Calculated properties

ScAlN2 (space group I41/amd), -4.5% biaxial strain in the (110) plane; PBEsol; volume 9.3 Å³/atom
Pt2B (space group P4/mmm); r²SCAN+rVV10; volume 12.8 Å³/atom
La₆N₂O₂Se₃S (space group Cm); PBEsol; static dielectric constant 20.2
Na₂TlPO₄ (space group I4̄2m); GW (G0W0@r²SCAN); theoretical band gap 5.51 eV
BaMg2O3 (space group Immm), at 8 GPa; r²SCAN (remark: without LO-TO splitting); highest zone-center phonon 594 cm-1
W₂Ru₂CN (space group Imm2); PBEsol (remark: without LO-TO splitting); highest zone-center phonon 683 cm-1
CsYTeSe (space group R3m), at the lattice parameters of CsAcTeSe; HSEsol; theoretical band gap 2.58 eV
PtAl (space group P3m1); OFR2; theoretical band gap 0.00 eV [experiment: PtAl (cubic chiral B20 (FeSi type), P213): band gap 0 eV (metallic, no gap)]
MoNi2Ru (space group P4/mmm); BEEF-vdW; lowest optical phonon at the zone centre (negative if imaginary) 119.7 cm⁻¹
InGaPBi (space group P3m1); PBEsol (remark: without LO-TO splitting); highest zone-center phonon 317 cm-1
BeZnTe₂ (space group P4̄m2); PBEsol; mean lattice thermal conductivity at 300 K 21.78 W/(m K); lattice thermal conductivity across the c axis at 300 K 23.07 W/(m K); lattice thermal conductivity along the c axis at 300 K 19.20 W/(m K); mean lattice thermal conductivity at 300 K with a single isotope of each element 23.68 W/(m K)
TiCu₂Si (space group P4/mmm); r²SCAN+rVV10; volume 12.9 Å³/atom
ZrNi₆Al (space group P4/mmm); r²SCAN; resistivity from phonons at 300 K (in the basal plane) 17.48 μΩ cm; resistivity from phonons at 300 K (along c) 19.29 μΩ cm; electron-phonon coupling constant λ 0.111; electrons' mean free path at 300 K 14.89 nm
Cs₂BaCl₄ (space group I4/mmm); PBEsol+D3 (remark: without LO-TO splitting); highest zone-center phonon 258 cm-1
Cu3PS4 (space group Pmn21), -1% biaxial strain in the (010) plane; B3PW91; theoretical smallest direct gap 2.751 eV
BaSrZnGa (space group R3m); WC; density of states within about 0.2 eV of the Fermi level 1.079 states/eV per atom; mean Fermi velocity 2.267 10⁵ m/s
In2AlGaSe4 (space group I-42m), on the lattice of In2AlGaTe4; LDA; lowest optical phonon at the zone centre (negative if imaginary) -45.77 cm⁻¹
BaCa3Se4 (space group Cmmm); SevenNet-l3i5+D3(BJ) (machine-learned potential); lowest optical phonon at the zone centre (negative if imaginary) 62.63 cm⁻¹
In₂Ga₂PSb₃ (space group Cm), at 1.5 GPa; r²SCAN; volume 28.7 Å³/atom
Al3As2Sb (space group P3m1); r²SCAN (remark: without LO-TO splitting); highest zone-center phonon 382 cm-1
CaFeOTe (space group P2₁/m); TASK; largest spin moment on one atom 3.559 μB
Ge₂SO₃ (space group Cm); rVV10 (remark: doubtful); hole mass (harmonic mean over directions) 0.521 m_e
TaW₄ (space group R3̄m); HSE06 (remark: without LO-TO splitting); highest zone-center phonon 207 cm-1
SrMgCo₂Si₂ (space group P3̄m1); HSEsol (remark: doubtful); volume 17.9 Å³/atom
tantalum diselenide (TaSe₂) (space group R3̄m), uniaxial strain ∥ [112̄0]: -0.75%; r²SCAN+D3(BJ) (remark: without LO-TO splitting); highest zone-center phonon 270 cm-1
Cu3Mn (space group R-3m); PBEsol+DMFT (remark: not the ground state); largest lasting moment of a d shell in the paramagnet 3.506 μB; largest instantaneous moment of a d shell 3.643 μB
TaMnPt2 (space group Fmmm); r²SCAN; lattice constant a 5.553 Å; lattice constant b 5.557 Å; lattice constant c 7.891 Å; density 17.08 g/cm³; mean distance to the nearest neighbour 2.776 Å; mean distance from Mn to its 12 nearest neighbours 2.782 Å
CsRbK₂ZnAs₂ (space group R3m); r²SCAN; volume 40.3 Å³/atom
WMoRuNi (space group Pmmm); HISS; volume 13.5 Å³/atom
MgSn₂S₂Se (space group I4/mmm); r²SCAN; volume 23.9 Å³/atom
Zn3Si5 (space group R-3m); PBEsol; formation energy 0.32 eV/atom
Y₆InBiCO (space group F4̄3m); HSE06; longitudinal speed of sound in a polycrystal 4.837 km/s; transverse speed of sound in a polycrystal 2.828 km/s; elastic Debye temperature 330.1 K